Simulation summary

We ran DFT-HSE06 on ZrGeO4 in I-4m2 and found that its computed minimum direct band gap is 5.191 eV. We ran DFT (LDA) on MgSiO3 (magnesium metasilicate) in C2/m, #12 and found that its computed minimum direct band gap is 4.514 eV. Experimentally, MgSiO3 (enstatite, Pbca) has a band gap of 8.8 eV (300 K, normal-incidence specular reflectance). When a Ga3ScAl2N6(10-10) slab in P31m, #157 (d_slab = 14.5 Å) is calculated with HSEsol, the computed minimum direct band gap is 3.582 eV. We ran PBEsol+D3 on a 2D form of Sb2Se3 (antimony selenide) in Pnma, #62 (2 monolayers) and found that its computed minimum direct band gap is 0.858 eV. In the lab, bulk Sb2Se3 (Pnma) shows a smallest direct gap of 1.22 eV. We ran DFT-HSE06 on an ordered In0.5Ga0.5P0.5As0.5(11-20) slab in R3m, #160 (d_slab = 4.0 Å) and found that its computed minimum direct band gap is 2.643 eV. When InAl2As3 in I-4m2, #119 is calculated with DFT-PBEsol, the computed minimum direct band gap is 0.986 eV. We ran DFT-HSE06 on hexagonal sodium bismuthide in P63/mmc, #194 and found that its computed minimum direct band gap is 0.241 eV. When Na3Bi (monolayer (single triple layer), (001) oriented, P63/mmc) is measured, the band gap is 0.44 eV (monolayer, film, 5 K, scanning tunnelling spectroscopy). When Pb3SSeTe in P3m1 is calculated with DFT-PBEsol (remark: doubtful: the gap is so narrow that the bands may be crossed or inverted), the computed minimum direct band gap is 0.077 eV. We ran DFT-PBEsol on the (0001) facet of Sc2O3 (scandium oxide) in P-3m1, #164 (d_slab = 5.5 Å) and found that its computed minimum direct band gap is 3.950 eV. Experiment gives bulk Sc2O3 (Ia-3) a band gap of 5.7 eV. We ran HSE06@PBE on an ordered Ba0.5Sr0.5F2(11-20) slab in R-3m, #166 (d_slab = 6.4 Å) and found that its computed minimum direct band gap is 7.172 eV. When Zr2IrAuSn2 in R3m, #160 is calculated with HSE06@PBE, the computed minimum direct band gap is 1.943 eV. We ran PBE+D3(BJ) on a 2D form of GaS (gallium(II) sulfide) in R-3m, #166 (1 ML) and found that its computed minimum direct band gap is 2.544 eV. In the lab, GaS (3-layer polytype, R-3m) shows a band gap of 2.55 eV (film, room-temperature photoluminescence). When wurtzite aluminum arsenide is calculated with WC, the computed minimum direct band gap is 1.699 eV. Measurements on AlAs (F-43m) find a smallest direct gap of 3.1 eV. When GaPN2O in Cm, #8 is calculated with PBE0@PBE, the computed minimum direct band gap is 6.386 eV. We ran HSE06@PBE on BaCP2 in R-3m, #166 and found that its computed minimum direct band gap is 1.257 eV. When CsI3 (cesium triiodide) in Pnma, #62 is calculated with DFT (LDA), the computed minimum direct band gap is 1.865 eV. Measurements on CsI3 (Pnma) find a band gap of 1.79 eV (single crystal).